DFT results

## GaInN₂ (P3m1)
DFT (PBEsol) results
atomic volume: 13.4 Å³/atom

## TiO2 (P3121), +1.5% uniaxial strain along [0001], other dimensions held
DFT-LDA results
remark: doubtful: it includes the strain energy of another functional's geometry
elastic strain energy: 9.234 meV per atom

## CaIn₂P₂ (P6₃/mmc)
RPBE results
remark: without LO-TO splitting
highest optical phonon frequency at Γ: 282 1/cm

## tetraiodogermane (GeI₄) (P-43m), at the lattice parameters of SnI₄
rev-vdW-DF2 results
calculated band-gap energy: 0.66 eV

## MnO (I-4m2), +0.75% biaxial strain in the (001) plane
rigid-ion Morse (force field) results
average in-plane stress (tensile positive): -0.365 GPa

## CaPdCoP2 (I-4m2)
PET-OMat-S (machine-learned potential) results
compression modulus: 110 GPa

## Al₂LuO₆Y (P-3m1)
MACE-MPA-0 (machine-learned potential) results
remark: without LO-TO splitting
highest optical phonon frequency at Γ: 824 1/cm

## MgLa2TiO6 (P21/c)
HSE06 hybrid DFT results
calculated smallest valence-to-conduction band gap at the same k-point: 4.876 eV

## BiSbSe₃ (R3m)
DFT-LDA results
minimum optical phonon frequency ω_min at the Γ point (imaginary modes negative): 52.73 1/cm

## O₆PbSc₂Zr (R32)
TPSS results
atomic volume: 12.9 Å³/atom

## B32 lithium aluminide, uniaxially strained by +3% along [001], zero transverse strain
PET-OMAD-S (machine-learned potential) results
minimum optical phonon frequency ω_min at the Γ point (imaginary modes negative): 247.4 1/cm

## SiYZn (P-62m)
DFT (PBE) results
average DOS within approximately ±0.2 eV of the Fermi level: 0.639 states/eV per atom

## Mo3Co (Cmmm)
SevenNet-l3i5 (machine-learned potential) results
minimum optical phonon frequency ω_min at the Γ point (imaginary modes negative): 77.61 1/cm

## N₅TaV₄ (P-6m2)
PET-OMat-S (machine-learned potential) results
formation energy from the elements: -1.19 eV/atom

## rutile VO2 (P42/mnm)
LAK results
average DOS within approximately ±0.2 eV of the Fermi level: 0.428 states/eV per atom
near-EF spin polarization: 100 %
maximum spin magnetic moment on a single atom: 1.121 Bohr magnetons

## Sn3Si5 (P-43m)
DFT (PBE) results
remark: doubtful: it includes the strain energy of another functional's geometry
formation energy from the elements: 0.15 eV/atom

## CuPtZr₂ (P4/mmm)
EAM (force field) results
minimum optical phonon frequency ω_min at the Γ point (imaginary modes negative): 107.5 1/cm

## Al₂GaInP₄ (Cm)
HSE06@PBE results
calculated smallest valence-to-conduction band gap at the same k-point: 2.456 eV

## L12 Pd₃Sn (Pm-3m)
r2SCAN meta-GGA results
remark: without LO-TO splitting
highest optical phonon frequency at Γ: 198 1/cm

## O₄PV (Cmmm), -2.4% (001) biaxial strain
r2SCAN meta-GGA results
maximum spin magnetic moment on a single atom: 1.319 Bohr magnetons
measured: unstrained O4PV (Cmcm): ordered moment = 0.8 μB (for V, 2 K, neutron powder diffraction)

## vanadium(III) nitride (VN) (Fm-3m), at the lattice parameters of NbN
DFT (PBEsol) results
total magnetic moment per atom: 0.47 μ_B/atom

## PtMoSe3Te, sheet
DFT (PBEsol) results
calculated band-gap energy: 0.21 eV

## carborundum (SiC) (P3m1)
PW91 results
atomic volume: 10.6 Å³/atom
measured: SiC (51-layer polytype, R3m): volume = 10.34 Å³/atom (diffraction)

## CdSe₂Zn (P3m1)
DFT (PBE) results
minimum optical phonon frequency ω_min at the Γ point (imaginary modes negative): 41.33 1/cm